Computed values

FeSb (iron monoantimonide) (Cmcm), (001) biaxial strain, ε = +0.5% by DFT (PBEsol) -> longest distance from Fe to its first shell of neighbours 2.606 Å, strain normal to the (001) plane -0.355 %
RuNiAl2 (P4/mmm), +3% shear strain between [100] and [001] by MACE-MPA-0 (machine-learned potential) -> energy relative to the unstrained cell 3.651 meV/atom, shear stress 3.021 GPa
trigonal Hg3SSeTe (P3m1) by Stillinger-Weber (force field) -> volume 28.7 Å³ per atom
A-type europia (P-3m1) by DFT (PBE) -> net moment 2.40 μB per atom
ScBi2FeO6 (R3), +1.5% biaxial strain in the (0001) plane by PET-OMat-S (machine-learned potential) (remark: not the ground state) -> energy relative to the unstrained cell 5.141 meV/atom, mean in-plane stress, positive in tension 3.924 GPa
GeO<sub>4</sub>Si (Cmmm), (001) biaxial strain, ε = -1% by PET-OMat-S+D3(BJ) (machine-learned potential) -> volume 8.6 Å³ per atom
antiperovskite BInSc<sub>3</sub> by DFT (PBE) -> volume 20.6 Å³ per atom [observed: volume 18.96 Å³/atom (diffraction)]
LaFeO<sub>3</sub> (lanthanum ferrite) (R3m) by PET-OMat-S (machine-learned potential) -> volume 12.6 Å³ per atom [observed: LaFeO3 (Pnma): volume 12.10 Å³/atom (50 K, diffraction)]
GaIn<sub>3</sub>Sb<sub>4</sub> (P-43m) by MACE-MPA-0 (machine-learned potential) -> shear modulus (Hill average) 19.07 GPa, Young's modulus (Hill average) 49.83 GPa, elastic constant C11 57.87 GPa, elastic constant C12 35.54 GPa, elastic constant C44 27.29 GPa, Poisson's ratio (Hill average) 0.307
As<sub>5</sub>Ga<sub>3</sub>In<sub>2</sub> (R3m) by DFT (PBEsol) -> volume 24.9 Å³ per atom
BaCl<sub>2</sub>F<sub>2</sub>Sr (Imma), uniaxial ε_[010] = +1%, ε<sub>⊥</sub> = 0 by HSE06@PBE -> calculated band gap 7.10 eV
Mo<sub>4</sub>SeTe<sub>7</sub> (Pm), (001) biaxial strain, ε = -1.5% by rev-vdW-DF2 -> lattice constant a 5.977 Å, lattice constant b 3.452 Å, lattice constant c 14.09 Å, density 7.743 g/cm³, mean distance to the nearest neighbour 2.675 Å, shortest distance from Mo to its first shell of neighbours 2.546 Å